Simulation summary

Crystal; Symmetry; System; Theory; Remark; Result; lab value
beta-TaNO; -; -; r²SCAN; -; mean atomic volume 11 Å³/atom; volume 10.66 Å³/atom (diffraction)
H2Ca2O3; P-3m1; -; HSE06; -; "strong-absorption onset (α = 10 μm⁻¹) 6.685 eV; reflectance (589 nm) 6.262 %; n(589 nm) 1.668; optical extinction coefficient at a wavelength of 589 nm 0.000; n(193 nm) 2.025; optical extinction coefficient at a wavelength of 193 nm 0.088"; -
ordered Hf₂TiSi₀.₅Ge₁.₅; Amm2; uniaxially strained by +2.4% along [100]; SOGGA; -; mean atomic volume 17 Å³/atom; -
Pb₂CoNbO₆; Fm3̄m; -; mBJ; -; theoretical min. direct gap 2.118 eV; -
RuWMoO8; Cm; +0.75% biaxial strain in the (100) plane; MACE-MPA-0 (machine-learned potential); -; "strain-induced change in total energy 1.817 meV atom⁻¹; average in-plane normal stress (+ tensile, − compressive) 2.702 GPa"; -
Mn₄FePtPd₄; P4mm; -; PBEsol; not the ground state; lowest q = 0 optical phonon frequency ν_opt (minus sign if imaginary) 56.68 cm^-1; -
V₂Mn₃Co; R3̄m; -; SevenNet-0 (machine-learned potential); -; incompressibility 241 GPa; -
Sn₅SiGe₆; P3m1; biaxially strained by -2% in the (0001) plane; LDA; -; density of states within about 0.4 eV of the Fermi energy 0.085 states/eV per atom; -
SbInF6; R-3; -0.75% biaxial strain in the (0001) plane; HSE06; doubtful: it relaxed to a cell whose proportions differ from the given one's by over 8%; mean atomic volume 19 Å³/atom; -
ordered TiFeCoAl₀.₅Ga₀.₅; P4̄m2; -; HSE06; -; mean atomic volume 12 Å³/atom; -
cubic double perovskite BYNO; -; +1% [111] uniaxial strain, lateral dimensions fixed; LDA; doubtful; CBM effective mass 0.66 mₑ; -
Sr₃FeRuO₈; R3m; -; r²SCAN; doubtful; formation enthalpy -2.1 eV/atom; -